Calculated properties

With r2SCAN, we obtain for YbGa2 (P63/mmc) a mean atomic volume of 20.1 Å³ per atom. In experiments on it, the volume is 20.60 Å³/atom (293 K, diffraction).
With r2SCAN+rVV10, we obtain for the (10-14) facet of HgGe2Sb2 (R-3m) a work function φ of 4.78 eV.
With r2SCAN, we obtain for ScAlCO (R-3m) a shear modulus G of 130 GPa and a modulus of elasticity of 316 GPa.
With r2SCAN, we obtain for Be2GeSiAs4 (I-4) a high-frequency dielectric constant ε_∞ (r2SCAN) of 10.39.